First-principles data

GaIn<sub>3</sub>P<sub>3</sub>As in Cm, No. 8 / HISS / mean atomic volume: 24.4 Å³ per atom
CaMgSe2 in P4/mmm / B3LYP / calculated bandgap energy: 2.51 eV
SnSr<sub>4</sub>S<sub>5</sub> in R-3m, No. 166 / OFR2 / mean atomic volume: 26.3 Å³ per atom
B3PAsSb in P3m1, -1.5% biaxial strain in the (0001) plane / LDA / calculated bandgap energy: 0.35 eV
Nb<sub>2</sub>As in I4/mmm, No. 139 / r2SCAN / mean atomic volume: 17.2 Å³ per atom
NaHI<sub>2</sub> in I4/mcm, No. 140 / SevenNet-0 (machine-learned potential) (remark: without LO-TO splitting) / top zone-centre optical mode: 482 cm⁻¹
Mg3ZnSe4 in Cmmm / PBEsol / formation energy from the elements: -1.03 eV/atom
PtNa<sub>2</sub>S<sub>2</sub> in Cmc2<sub>1</sub>, No. 36 / GW (G₀W₀@HSE06) / calculated bandgap energy: 2.89 eV
PtSi2 in Fm-3m / rMS-RPBEl / mean atomic volume: 16.0 Å³ per atom
Fe3As2 in P-3m1 / SevenNet-0 (machine-learned potential) (remark: without LO-TO splitting) / top zone-centre optical mode: 260 cm⁻¹
YKFr<sub>2</sub>I<sub>6</sub> in Fm-3m, No. 225 / MS1 / mean atomic volume: 53.0 Å³ per atom
K2Pt in Fm-3m / TASK / calculated bandgap energy: 2.44 eV
MgZnCd2Te4 in Cm, +3% biaxial strain in the (010) plane, other dimensions held / r2SCAN / calculated bandgap energy: 1.29 eV
Cu2Al2SeS3 in C2 / vdW-DF-cx (remark: doubtful: it includes the strain energy of another functional's geometry) / formation energy from the elements: -0.82 eV/atom
VMo in P4/nmm, 4 + 4 superlattice / PET-OMAD-S (machine-learned potential) / formation energy from the elements: -0.04 eV/atom
BNbO<sub>4</sub> in F-43m, No. 216, +1% biaxial strain parallel to (001) / r2SCAN+D3(BJ) / mean atomic volume: 18.3 Å³ per atom [measured: unstrained BNbO4 (I41/amd): volume = 8.81 Å³/atom (diffraction)]